* TaMo$_4$Se$_{10}$ in #1, at a pressure of 1.5 GPa: rev-vdW-DF2 computed bandgap energy 0.0 eV
* SnMoSe$_4$ in #12: r²SCAN DOS within ~0.2 eV of E$_F$ 0.544 states/eV per atom
* Mn$_2$MoN in #187: PBEsol formation energy -0.2 eV atom⁻¹
* LuCoGa$_5$ in #123, uniaxial ε_[110] = +1.6%, ε$_⊥$ = 0: MACE-MPA-0 (machine-learned potential) E$_{strained}$ − E$_{unstrained}$ 1.956 meV per atom, σ$_{uniaxial}$ (tensile > 0) 2.276 GPa
* HfTiIr$_6$ in #225: SevenNet-0 (machine-learned potential) formation energy -0.7 eV atom⁻¹
* Na$_2$AgTlF$_6$ in #146, (11$\bar{2}$0) in-plane biaxial strain of -3%: PET-MAD-S 1.6 (machine-learned potential) volume 14 A^3/atom
* NaHg$_2$GaO$_4$ in #121: HSE06 computed E$_g$^dir 1.233 eV, directional harmonic mean hole mass ⟨1/m$_h$*⟩⁻¹ 0.637 m0
* Cr$_5$Al in #12: r²SCAN Debye temperature derived from elastic moduli 622.9 K
* CoPtGeSi$_3$ in #160: PBEsol volume 15 A^3/atom
* CaGa$_2$SiO$_6$ in #9: PBEsol formation energy -2.5 eV atom⁻¹
* C$_2$F$_3$N in #36, at a pressure of 3 GPa: HSE06+D3 (remark: doubtful) directional harmonic mean hole mass ⟨1/m$_h$*⟩⁻¹ 5.441 m0
* CrGa$_2$Sb$_2$ in #72: PBEsol volume 20 A^3/atom
* C$_{10}$H$_8$Br$_2$Fe in #4, at a pressure of 3 GPa: HSE06+D3(BJ) computed bandgap energy 4.8 eV
* Sc$_6$NiPt$_3$Cu$_6$ in #174, at a pressure of 6 GPa: r²SCAN computed bandgap energy 0.0 eV
* gahnite (zinc aluminate), (111) in-plane biaxial strain of +1.2%: PBEsol volume 10 A^3/atom [expt.: unstrained ZnAl2O4 (Fd-3m): volume 9.44 Å³/atom (diffraction)]
* BaGe$_7$P$_{12}$ in #148: PBEsol minimum optical phonon frequency ω$_{min}$ at the Γ point (imaginary modes negative) 49.19 1/cm
* MoCo2Cu in I4/mmm: MACE-MPA-0 (machine-learned potential) compression modulus 239 GPa
* Ca$_8$Cu in #225: PBEsol compression modulus 20 GPa
* Cs$_2$RbTaOF$_5$ in #107: SCAN+rVV10 (remark: doubtful: a missing or small moment may come from starting with too little spin, or none) DOS within ~0.2 eV of E$_F$ 0.547 states/eV per atom
* GaSbO4 in C2/m, +2.25% shear strain between [010] and [001]: LAK computed bandgap energy 2.4 eV
* Nb2InO6 in C2/m, at 4 GPa: r²SCAN DOS within ~0.2 eV of E$_F$ 0.445 states/eV per atom
* titanium in #191, shear strain of +3.6% between the [11$\bar{2}$0] and [1$\bar{1}$00] directions: MEAM (force field) E$_{strained}$ − E$_{unstrained}$ 2.824 meV per atom, shear component of the stress tensor 1.416 GPa
* RbLi2YCl6 in R-3, no. 148, in the unit cell of RbLi2BiCl6: WC computed bandgap energy 5.2 eV
* Mn$_3$Sn in #194, at a pressure of 4 GPa: HSE06 net spin moment 2.6 Bohr magnetons per atom